{"formula": "Sr2CaRuO6", "sg": "P21/c", "xc": "r2SCAN", "calculated band gap [eV]": 0.00}
{"formula": "SiH₅F₃", "sg": "P1", "xc": "r²SCAN+D3", "density [g/cm³]": 1.43}
{"formula": "Re₂Se₃S", "sg": "P-1", "xc": "DD-r²SCANH with spin-orbit coupling", "excess of the least direct gap over the band gap by DD-r2SCANH [eV]": 0.03}
{"formula": "PtFe₃Sr₄O₁₂", "sg": "Im-3m", "xc": "PBE", "largest atomic moment [μB]": 2.86, "magnetisation [T]": 0.59, "size of the spin polarisation at Fermi level [%]": 95, "lead of parallel spins over the best other order [meV per magnetic atom]": 60}
{"formula": "CrV2O7", "sg": "C2", "xc": "r²SCAN+U", "calculated band gap [eV]": 0.18}
{"formula": "BiSrRb", "sg": "P4/nmm", "xc": "a fit to the RPA's screening (on r²SCAN's bands)", "inverse range of the screening [Å⁻¹]": 1.01}
{"formula": "La3Mg2SbO9", "sg": "P-3c1", "xc": "r2SCAN", "density [g/cm³]": 6.39, "energy above competing phases [meV/atom]": 14, "cohesive energy [eV/atom]": 5.98}
{"formula": "sodium calcium orthosilicate (Na₂CaSiO₄)", "sg": "I-4", "xc": "r2SCAN", "density [g/cm³]": 2.61, "energy above competing phases [meV/atom]": 66, "cohesive energy [eV/atom]": 5.20, "observed": "Na2CaSiO4 (isometric, P213): density 2.79 g/cm³"}
{"formula": "LuBeAlC2", "sg": "P3m1", "xc": "r2SCAN", "volume [Å³ per atom]": 11.1}
{"formula": "TcNpB₄", "sg": "Cmmm", "xc": "r2SCAN", "volume [Å³ per atom]": 10.4}
{"formula": "Bi₄Na₁₁", "sg": "Pm", "xc": "r2SCAN", "volume [Å³ per atom]": 32.2}
{"formula": "Ti₂LiO₄", "sg": "Imm2", "xc": "r2SCAN", "net magnetic moment [μB per atom]": 0.00}
{"formula": "niobium iron antimonide half-Heusler", "xc": "GLLB-SC", "calculated band gap in GLLB-SC [eV]": 1.27, "observed": "band gap 0.51 eV (at an unstated temperature, from high-temperature transport measurements)"}
{"formula": "lithium hexafluorosilicate (Li₂SiF₆)", "sg": "P-31m", "xc": "the Bethe-Salpeter equation (on r²SCAN's bands)", "binding energy of the lowest singlet exciton by the Bethe-Salpeter equation [eV]": 2.238, "height of the first bright exciton above the lowest singlet [meV]": 287, "total oscillator strength of the first bright exciton [per nm³]": 5.45, "best-polarised oscillator strength of the first bright exciton [per nm³]": 16.3, "height of the lowest singlet exciton above the lowest triplet [meV]": 429.5}
{"formula": "MgB₂C₂", "sg": "Cmce", "xc": "r2SCAN", "volume [Å³ per atom]": 9.5}
{"formula": "MgAl2H8", "sg": "P-3m1", "xc": "vdW-DF-cx", "calculated band gap [eV]": 4.47}
{"formula": "Re₂WC", "sg": "P-6m2", "xc": "r2SCAN", "density [g/cm³]": 18.55, "energy above competing phases [meV/atom]": 206, "cohesive energy [eV/atom]": 7.55, "states at Fermi level [per eV per atom]": 0.59}
{"formula": "BiAc₂As", "sg": "Fd-3m", "xc": "r²SCAN+rVV10", "volume [Å³ per atom]": 36.5}
{"formula": "MoVLiCl₆", "sg": "P312", "xc": "r²SCAN+U", "density [g/cm³]": 2.87}
{"formula": "Fe8AlGe3", "sg": "Pmm2", "xc": "r2SCAN", "net magnetic moment [μB per atom]": 1.64}
{"formula": "MoScB₄", "sg": "Cmcm", "xc": "r2SCAN", "formation energy [eV per atom]": -0.74}
{"formula": "Ga₂PbTe₄", "sg": "I422", "xc": "HSE06", "calculated band gap [eV]": 1.42}
{"formula": "TaO₂Te", "sg": "P2₁/m", "xc": "r2SCAN", "density [g/cm³]": 7.12, "cohesive energy [eV/atom]": 6.12}
{"formula": "SnInCuSe₄", "sg": "I-4", "xc": "HSE06", "calculated least direct gap [eV]": 1.28}
{"formula": "ReIrO₆", "sg": "R-3", "xc": "r2SCAN", "bulk modulus [GPa]": 64}
{"formula": "EuSnF6", "sg": "Fm-3m", "xc": "r2SCAN", "formation energy [eV per atom]": -3.26}
{"formula": "NaNi2MnO6", "sg": "C2", "xc": "r²SCAN+U", "net magnetic moment [μB per atom]": 0.00}
{"formula": "orthorhombic iodine", "xc": "r²SCAN+D3", "density [g/cm³]": 5.06, "energy above competing phases [meV/atom]": 0, "observed": "density 4.94 g/cm³ (orthorhombic, 293 K)"}
{"formula": "Be2(CO3)Br2", "sg": "P321", "xc": "r²SCAN+rVV10", "density [g/cm³]": 2.86, "cohesive energy [eV/atom]": 5.01}
{"formula": "sodium lutetium sulfide (NaLuS₂)", "sg": "R-3m", "xc": "HSE06", "calculated least direct gap [eV]": 4.31}
{"formula": "Sr₂BN₂I", "sg": "P-6m2", "xc": "G0W0 with the Bethe-Salpeter equation (from r²SCAN)", "remark": "estimated for the indirect exciton, with the direct one at 3.96 eV", "calculated optical gap by G0W0 and the Bethe-Salpeter equation [eV]": 3.52}
{"formula": "MoTaSr₂O₆", "sg": "I4/m", "xc": "r2SCAN", "density [g/cm³]": 6.99, "energy above competing phases [meV/atom]": 9, "cohesive energy [eV/atom]": 6.40}